Computed values

Crystal; Symmetry; Case; Theory; Remark; Result; experimental value
LiBaYICl5; P1, no. 1; -; PET-OMat-S (machine-learned potential); -; average volume per atom 31.8 Å³ per atom; -
Ti4Mn3Ru; Pmmm; -0.8% biaxial strain in the (001) plane; DFT-PBEsol; -; average volume per atom 13.0 Å³ per atom; -
Cu2GeS3 (copper germanium sulfide); Imm2, no. 44; at 5 GPa; PET-OMAD-S (machine-learned potential); -; average volume per atom 17.0 Å³ per atom; -
C5H5FBrN; P21/m, no. 11; -; rVV10; doubtful; me* 2.57 m0; -
CaAl2As2; R-3m, no. 166; -; DFT (LDA); without LO-TO splitting; highest Γ-point phonon frequency 435 cm^-1; -
C5H6N2O5; P-1, no. 2; +2.4% biaxial strain in the (001) plane; HSE06+D3(BJ); -; "calculated lowest direct band-gap energy E_dir 3.758 eV; hole effective mass (harmonic mean over directions) 2.061 m0"; -
Zr2Nb4TaMoGe4; I4mm; -; DFT-PBEsol; -; "DOS near EF (about ±0.4 eV) 0.559 states/eV per atom; c11 370.8 GPa; c12 50.59 GPa; c13 100.0 GPa; c33 352.2 GPa; c44 64.50 GPa"; -
Mn3CdGe2; P6/mmm, no. 191; -; DFT-PBEsol; -; ΔHf 0.07 eV per atom; -
cubic Sc3In; -; -; DFT-PBEsol; -; "c44 44.01 GPa; Poisson's ratio (Hill) 0.271; vL (polycrystal) 4.946 km s⁻¹; aggregate shear-wave velocity VS 2.771 km s⁻¹; Debye temperature derived from elastic moduli 326.6 K"; Sc3In (P63/mmc): Debye temperature 343 K (from elastic constants, sound velocity)
Ba2Si3O8 (dibarium trisilicate); P21, no. 4; -; HSEsol+SOC; doubtful; hole effective mass (harmonic mean over directions) 4.922 m0; -
Cu4HfZrSe6; Pm; -; rev-vdW-DF2; -; average volume per atom 21.5 Å³ per atom; -
GdZnGa; P63/mmc, no. 194; -; DFT-r2SCAN; -; average volume per atom 20.5 Å³ per atom; -
SrCo3B; Imma, no. 74; -; GAM; -; total magnetic moment per atom 0.78 μB per atom; -
MgBe2Zn3Te6; P3m1, no. 156; -; DFT-HSE06; doubtful; me* 0.39 m0; -
delafossite silver aluminum oxide; R-3m, no. 166; -; DFT-PBEsol; -; calculated bandgap energy 1.48 eV; optical gap 3.6 eV (powder, diffuse reflectance)
hexagonal potassium bismuthide; P63/mmc, no. 194; -; DFT-PBEsol; -; lowest Γ-point phonon frequency excluding acoustic modes (imaginary reported as negative) 27.01 cm^-1; -
MgTiCdGa; Pmmm, no. 47; -1.5% biaxial strain in the (010) plane; vdW-DF2; -; "DOS near EF (about ±0.2 eV) 0.576 states/eV per atom; mean magnitude of the group velocity on the Fermi surface 3.737 10⁵ m/s; energy relative to the unstrained structure 3.694 meV atom⁻¹; ⟨σ∥⟩ (tension positive) -1.928 GPa"; -
InGa3PSb3; Amm2, no. 38; +3% biaxial strain in the (100) plane; PET-MAD-S 1.6 (machine-learned potential); -; average volume per atom 29.2 Å³ per atom; -
Be2Si2P3As; C2, no. 5; -; DFT-HSE06; -; average volume per atom 17.1 Å³ per atom; -
ZrTiPd2Si2; R3m, no. 160; +1.6% biaxial strain in the (11-20) plane; DFT-HSE06; -; (11-20) out-of-plane strain -1.328 %; -
Ag2CuSnSe4; I-4, no. 82; -; SevenNet-l3i5 (machine-learned potential); without LO-TO splitting; highest Γ-point phonon frequency 206 cm^-1; -
Cs2InBiBr6; Fm-3m, no. 225; +2% biaxial strain in the (001) plane, other dimensions held; DFT-PBEsol; -; me* 0.14 m0; -
CsHSb2MoO9; P21/c, no. 14; -; DFT-HSE06; doubtful: the cell isn't fully relaxed; Debye temperature derived from elastic moduli 244.8 K; -
Ni2CoTaO6; R3; -; PBEsol+SOC; -; "DOS near EF (about ±0.2 eV) 0.710 states/eV per atom; highest spin moment of any atom 2.673 μB; largest orbital moment magnitude on any atom 0.151 μB"; -
TaNbCo4; P-3m1, no. 164; -; DFT-r2SCAN; -; ΔHf -0.10 eV per atom; -
FeNi4Zn2Sn; P4/mmm, no. 123; on the lattice of FeIr4Zn2Sn; DFT-PBEsol; -; total magnetic moment per atom 0.47 μB per atom; -
Te2PtS6; C2/m, no. 12; +1.5% uniaxial strain along [010]; optPBE-vdW; -; "energy relative to the unstrained structure 1.536 meV atom⁻¹; axial stress under uniaxial loading (tensile positive) 1.365 GPa"; -
InAl4P4Sb; R3m, no. 160; +3% biaxial strain in the (0001) plane, other dimensions held; r2SCAN-L; -; "hole effective mass (harmonic mean over directions) 0.305 m0; energy relative to the unstrained structure 21.36 meV atom⁻¹; ⟨σ∥⟩ (tension positive) 4.771 GPa"; -
Nb4WSe10; R3m, no. 160; -1.5% biaxial strain in the (0001) plane; GFN1-xTB (tight binding); -; DOS near EF (about ±0.4 eV) 0.890 states/eV per atom; -
TaNbO5; Pm, no. 6; -; DFT-PBEsol; -; calculated lowest direct band-gap energy E_dir 2.450 eV; -
Cd2Mn2SSe3; P1; +2.4% uniaxial strain along [001], other dimensions held; DFT-HSE06; -; "hole effective mass (harmonic mean over directions) 0.645 m0; highest spin moment of any atom 4.503 μB"; -
TiRh2Al5; Cm, no. 8; -; PET-OMAD-S (machine-learned potential); -; ΔHf -0.53 eV per atom; -